DFT results

At the DFT (PBE) level, ordered AlP₀.₂₅As₀.₇₅ (Pmm2, orthorhombic) shows a theoretical density of 3.299 g/cm³ and an average nearest-neighbor distance of 2.438 Å.

According to r2SCAN meta-GGA, In3AlN4 (Pm) has a theoretical density of 6.257 g/cm³, an average nearest-neighbor distance of 2.021 Å, a cell length a of 5.556 Å, a cell parameter along the b axis of 3.419 Å, a cell length c of 5.973 Å and a lattice parameter β (conventional cell) of 90.24 deg.

At the DFT (PBEsol) level, Ta₄CN (P3̄, trigonal) shows a theoretical density of 15.55 g/cm³, an average nearest-neighbor distance of 2.155 Å, a cell length a of 5.316 Å and a cell length c of 9.812 Å.

At the rev-vdW-DF2 level, Zr₃MoSe₄Te₄ (P3m1, trigonal) shows a theoretical density of 6.287 g/cm³, an average nearest-neighbor distance of 2.756 Å, a cell length a of 3.683 Å, a cell length c of 26.89 Å and a ⟨d_NN⟩ (Zr site, 6-fold coordination) of 2.798 Å.

According to DFT (PBEsol), LaPd₂Si₃ (P6/mmm, hexagonal) has a theoretical density of 7.139 g/cm³, an average nearest-neighbor distance of 2.653 Å, a cell length a of 5.341 Å, a cell length c of 4.105 Å and a ⟨d_NN⟩ (Si site, 8-fold coordination) of 2.619 Å.

Experimentally, MnS (Fm-3m) has a density of 4 g/cm³. At the DFT (PBE) level, MnS (R3̄m, rhombohedral) shows a theoretical density of 4.276 g/cm³, an average nearest-neighbor distance of 2.566 Å, a cell length a of 3.641 Å, a cell length c of 8.828 Å and a ⟨d_NN⟩ (S site, 6-fold coordination) of 2.566 Å.

Experiment gives WO3 (P6/mmm) a = 7.298, c = 3.899 Å (diffraction). Experiment gives WO3 (P21/c) a density of 7.16 g/cm³ (crystalline, approximate). According to DFT (PBE), hexagonal WO₃ (P6/mmm, hexagonal) has a theoretical density of 6.293 g/cm³, an average nearest-neighbor distance of 1.915 Å, a cell length a of 7.442 Å, a cell length c of 3.826 Å and a minimum distance from W to any other atom of 1.913 Å.

Experiment gives unstrained HfSiO4 (hafnon, zircon type, I41/amd) a density of 7 g/cm³. According to DFT (PBE), HfSiO₄ (F4̄3m, cubic) (-0.8% biaxial strain in the (001) plane) has a theoretical density of 3.220 g/cm³, an average nearest-neighbor distance of 1.682 Å, a minimum distance from Hf to its nearest neighbors of 1.934 Å, a longest Hf bond length in the first coordination shell of 1.934 Å and a strain component in the direction normal to (001) of 1.224 %.

Experimentally, Co (Fm-3m) has a density of 8.8 g/cm³ (fcc, 298 K) and a = 3.55 Å (fcc (β), 293 K). According to r2SCAN meta-GGA, Co (Fm3̄m, cubic) has a theoretical density of 9.049 g/cm³, an average nearest-neighbor distance of 2.482 Å, a cell length a of 3.510 Å and a ⟨d_NN⟩ (Co site, 12-fold coordination) of 2.482 Å.

According to DFT (PBE), SnPb3TeSe3 (Cm) has a theoretical density of 7.284 g/cm³, an average nearest-neighbor distance of 2.975 Å, a cell length a of 9.026 Å, a cell parameter along the b axis of 8.903 Å, a cell length c of 6.269 Å and a lattice parameter β (conventional cell) of 90.28 deg.

At the PBE+D3(BJ) level, ordered GaSe₀.₅S₀.₅ (P6̄m2, hexagonal) shows a theoretical density of 4.550 g/cm³, an average nearest-neighbor distance of 2.407 Å, a cell length a of 3.684 Å, a cell length c of 15.56 Å and a ⟨d_NN⟩ (Ga site, 4-fold coordination) of 2.419 Å.

According to DFT (PBEsol), YAl₃N₄ (Pm, monoclinic) has a theoretical density of 3.875 g/cm³, an average nearest-neighbor distance of 1.917 Å, a cell length a of 5.144 Å, a cell parameter along the b axis of 3.262 Å, a cell length c of 5.770 Å and a lattice parameter β (conventional cell) of 90.96 deg.

According to DFT (PBE), In2ClBr (P4/mmm) has a theoretical density of 4.726 g/cm³, an average nearest-neighbor distance of 3.379 Å, a cell length a of 3.932 Å, a cell length c of 7.842 Å and a ⟨d_NN⟩ (In site, 14-fold coordination) of 3.628 Å.

Experimentally, Nb (Im-3m) has a density of 8.55 g/cm³ (298 K) and a = 3.301 Å (cubic). According to DFT (PBEsol), Nb (Im3̄m, cubic) has a theoretical density of 8.836 g/cm³, an average nearest-neighbor distance of 2.831 Å, a cell length a of 3.269 Å and a ⟨d_NN⟩ (Nb site, 8-fold coordination) of 2.831 Å.

According to DFT (PBEsol), Sn₂WCrS₈ (Pmm2, orthorhombic) (remark: doubtful: the cells may differ in a second way, such as a distortion that only some of them made, so their differences needn't come from the stated change) has a theoretical density of 5.191 g/cm³, an average nearest-neighbor distance of 2.287 Å, a cell length a of 3.135 Å, a cell parameter along the b axis of 9.309 Å, a cell length c of 7.997 Å and a ⟨d_NN⟩ (Cr site, 6-fold coordination) of 2.292 Å.

At the DFT (PBE) level, Cs₂LuTa₂O₈ (P4/mmm, tetragonal) shows a theoretical density of 6.707 g/cm³, an average nearest-neighbor distance of 2.296 Å, a cell length a of 3.885 Å, a cell length c of 15.27 Å and a ⟨d_NN⟩ (Lu site, 12-fold coordination) of 2.645 Å.

According to DFT (PBEsol), ordered Zr₀.₅Ti₀.₅N (P6̄m2, hexagonal) has a theoretical density of 6.574 g/cm³, an average nearest-neighbor distance of 2.175 Å, a cell length a of 3.046 Å, a cell length c of 5.252 Å and a ⟨d_NN⟩ (Zr site, 6-fold coordination) of 2.237 Å.

According to r2SCAN meta-GGA, Mg₃Na₂P₂S (P4/mmm, tetragonal) has a theoretical density of 2.340 g/cm³, an average nearest-neighbor distance of 2.617 Å, a cell length a of 3.858 Å, a cell length c of 10.15 Å and a ⟨d_NN⟩ (Na site, 12-fold coordination) of 2.978 Å.

At the DFT (PBE) level, LiPO₂ (R3̄m, rhombohedral) shows a theoretical density of 2.938 g/cm³, an average nearest-neighbor distance of 2.129 Å, a cell length a of 3.036 Å, a cell length c of 14.85 Å and a ⟨d_NN⟩ (P site, 6-fold coordination) of 2.112 Å.

According to DFT (PBE), Ta₅As₆ (P6₃/mcm, hexagonal) has a theoretical density of 10.85 g/cm³, an average nearest-neighbor distance of 2.606 Å, a cell length a of 6.236 Å, a cell length c of 12.31 Å and a ⟨d_NN⟩ (As site, 5-fold coordination) of 2.628 Å.

At the DFT (PBEsol) level, Y₂ScBN₄ (P2/m, monoclinic) shows a theoretical density of 5.044 g/cm³, an average nearest-neighbor distance of 2.089 Å, a cell length a of 5.845 Å, a cell parameter along the b axis of 3.032 Å, a cell length c of 6.017 Å and a lattice parameter β (conventional cell) of 116.6 deg.

At the DFT (PBE) level, MnCo₂Pt (Pmm2, orthorhombic) shows a theoretical density of 11.96 g/cm³, an average nearest-neighbor distance of 2.505 Å, a cell length a of 2.700 Å, a cell parameter along the b axis of 3.534 Å, a cell length c of 5.353 Å and a ⟨d_NN⟩ (Pt site, 12-fold coordination) of 2.664 Å.

Experiment gives GeO2 (rutile, P42/mnm) a density of 6.2777 g/cm³ (298 K, X-ray density). At the DFT (PBE) level, GeO₂ (I4₁/amd, tetragonal) shows a theoretical density of 5.330 g/cm³, an average nearest-neighbor distance of 1.892 Å, a cell length a of 3.765 Å, a cell length c of 9.200 Å and a minimum distance from Ge to any other atom of 1.892 Å.

At the r2SCAN meta-GGA level, W₃Al₅ (Pmmm, orthorhombic) shows a theoretical density of 9.479 g/cm³, an average nearest-neighbor distance of 2.666 Å, a cell length a of 3.513 Å, a cell parameter along the b axis of 4.218 Å, a cell length c of 8.116 Å and a ⟨d_NN⟩ (W site, 12-fold coordination) of 2.789 Å.